CaMg5Sb4 in I-4m2 was studied in r2SCAN+rVV10 (remark: without LO-TO splitting), where its top zone-centre optical mode equals 295 cm-1.
PtInAl in P4/nmm was studied in DFT-r2SCAN, where its net spin moment equals 0.00 μB/atom.
trigonal Ba2MgF6 in P-3m1, trigonal was studied in DFT-r2SCAN, where its atomic volume equals 14.3 Å³ per atom.
Within DFT-r2SCAN, cubic Bi2CdS4 in Fd-3m, cubic is found to have a net spin moment of 0.00 μB/atom.
Within DFT-HSE06, rhombohedral LiTa(BO3)2 in R-3, rhombohedral is found to have a calculated lowest direct bandgap of 5.78 eV and a calculated SOC-corrected band gap of 5.69 eV.
triclinic NaPdPCl6 in P1, triclinic was studied in evGW0 from r2SCAN, where its lowest direct quasiparticle bandgap at the evGW₀ level equals 4.77 eV.
Within DFT-r2SCAN, Pd4HgIn3 in Im-3m is found to have an E_form of -0.48 eV/atom.
Within DFT-r2SCAN, Ca2MgPd2 in Immm is found to have an electrical resistivity due to phonon scattering at 300 K in the direction of highest conductivity, calculated with r²SCAN of 6.14 μΩ cm, a resistivity ratio of the least conductive to the most conductive direction at the r2SCAN level of 1.46, a phonon contribution to the resistivity at 77 K (Ziman formula, r2SCAN meta-GGA) of 1.27 μΩ cm, a phonon-limited (1/ρ)(dρ/dT) at T = 300 K from r2SCAN of 0.356 % per K, a τ_Drude (300 K, r2SCAN) of 25.6 fs and a ħω_p (r²SCAN) of 5.13 eV.
tetragonal Cu2UO2Cl4 in I4/m, tetragonal was studied in r2SCAN+D4, where its calculated Kane energy at the minimum direct band gap equals 0.15 eV.
hexagonal NaScI3 in P-6c2, hexagonal was studied in r2SCAN+rVV10, where its atomic volume equals 33.6 Å³ per atom.
Within DFT-r2SCAN, K2Li7Au in Amm2 is found to have a solar absorptance α_s (flat surface) of 16 %, a localized surface plasmon resonance quality factor −ε_1/ε_2 at 555 nm of 3.87, a power reflection coefficient at 555 nm of 86 %, a daylight transmittance at a film thickness of 10 nm of 72 % and an absolute reflectance anisotropy between polarizations at 555 nm of 9 points.
LiCa2GeN3 in C2/c was studied in DFT-r2SCAN, where its E_form equals -0.83 eV/atom.
Within DFT-r2SCAN, beta-brass (CuZn) is found to have a B_0 of 136 GPa. As measured, it has a bulk modulus of 116.2 GPa (from measured elastic constants).
triclinic KAu(IO3)4 in P1, triclinic was studied in DFT-r2SCAN, where its ρ_calc equals 5.20 g/cm^3, its energy relative to competing phases equals -8 meV atom⁻¹ and its atomization energy per atom equals 2.87 eV/atom.
marcasite-type RuTe2 in Pnnm was studied in DFT-r2SCAN, where its clamped-ion dielectric permittivity ε(∞) equals 17.71, its frequency of the lowest Γ-point optical mode equals 106 cm-1, its highest zone-centre vibrational frequency including the LO shift equals 267 cm-1 and its mean infrared-active phonon frequency equals 189 cm-1.
Within r2SCAN+rVV10, orthorhombic Rb2P3 in Fmmm, orthorhombic is found to have a frequency of the lowest Γ-point optical mode of 39 cm-1 and a highest zone-centre vibrational frequency including the LO shift of 521 cm-1.
Within DFT-r2SCAN, cubic BiRhTe in P213, cubic is found to have a clamped-ion dielectric permittivity ε(∞) of 32.73, a frequency of the lowest Γ-point optical mode of 74 cm-1, a highest zone-centre vibrational frequency including the LO shift of 209 cm-1 and a mean infrared-active phonon frequency of 125 cm-1.
Within DD-r2SCANH with spin-orbit coupling, monoclinic Sr3O2I2 in C2/m, monoclinic is found to have a DD-r2SCANH minimum direct gap minus fundamental gap of 0.00 eV.
Within DFT-r2SCAN, orthorhombic Th2Se5 in Pbcn, orthorhombic is found to have a clamped-ion dielectric permittivity ε(∞) of 19.11, a frequency of the lowest Γ-point optical mode of 38 cm-1, a highest zone-centre vibrational frequency including the LO shift of 228 cm-1, a total bandwidth of hyperbolic dispersion of 101 cm-1 and a lowest polar phonon frequency of 47 cm-1.
Within r2SCAN+rVV10, TcSb in Pnma is found to have an E_form of 0.05 eV/atom.
tetragonal Nb4VTe4 in I4/m, tetragonal was studied in DFT-r2SCAN, where its majority-minus-minority spin polarisation of the current equals 0.0 %, its smallest unscreened plasma frequency for any polarisation direction equals 1.08 eV, its maximum plasma frequency over all directions equals 1.76 eV, its product of bulk resistivity and electron mean free path equals 63.4 10⁻¹⁶ Ω m², its ρλ along the best axis equals 37.6 10⁻¹⁶ Ω m² and its product of bulk resistivity and mean free path along the least favourable axis equals 96.8 10⁻¹⁶ Ω m².
hexagonal LiSm3SiS7 in P63, hexagonal was studied in r2SCAN+rVV10, where its maximum thickness-extensional electromechanical coupling k_t² equals 7.8 %, its largest d_33 over all crystal orientations equals 20.8 pC/N, its highest longitudinal piezoelectric stress constant equals 1.24 C/m², its maximum e31,f equals 1.10 C/m², its maximum longitudinal piezoelectric voltage coefficient equals 105.1 mV m/N and its maximum energy harvesting figure of merit e31,f²/ε equals 6.8 GPa.
defect chalcopyrite CdIn2Se4 in I-4 was studied in DFT-HSE06, where its calculated bandgap energy equals 1.85 eV. When CdIn2Se4 (I-4) is measured, the band gap is 1.3 eV (β, indirect, absorption edge).
Zr2CCl2 in P-3m1 was studied in DFT-r2SCAN, where its net spin moment equals 0.00 μB/atom.
trigonal Mo2B2TeSe5 in P3m1, trigonal was studied in r2SCAN with spin-orbit coupling, where its spin splitting at the top of the valence band with the r2SCAN meta-GGA equals 0.000 meV, its α_R (VBM, r2SCAN) equals 0.00 eV Å, its r2SCAN spin splitting at the conduction band minimum equals 20 meV and its r2SCAN VBM valley splitting equals 0.000 meV.
triclinic Mn3NbO6 in P1, triclinic was studied in r2SCAN+rVV10, where its net spin moment equals 0.40 μB/atom.
Within DFT-PBEsol, SnSbTe in P-3m1 is found to have an E_form of -0.15 eV/atom.
Within DFT-r2SCAN, LuN in Fm-3m is found to have an atomic volume of 13.3 Å³ per atom. In the lab, it shows a volume of 13.53 Å³/atom (diffraction).
Within DD-r2SCANH with spin-orbit coupling, hexagonal KSnAs in P63mc, hexagonal is found to have a DD-r2SCANH minimum direct gap minus fundamental gap of 0.00 eV.
Within DFT-HSE06, HgZnS2 in Pmc21 is found to have a calculated bandgap energy of 1.64 eV.
Within r2SCAN+rVV10, tetragonal Mg3As2 in I-42d, tetragonal is found to have an atomic volume of 23.6 Å³ per atom. Experiment gives Mg3As2 (Pn-3m) a volume of 22.70 Å³/atom (diffraction).
Within DFT (LDA), rhombohedral Li6Cu8Cd15 in R-3m, rhombohedral is found to have a ρ_calc of 8.45 g/cm^3 and a density of states at the Fermi level of 0.27 per eV per atom.